21R-SiC, (10$\bar{1}$0) in-plane biaxial strain of +1.6%; PET-OMat-S (machine-learned potential); average volume per atom 10.8 A^3/atom; vs experiment: unstrained SiC (P3m1): volume 10.33 Å³/atom (diffraction)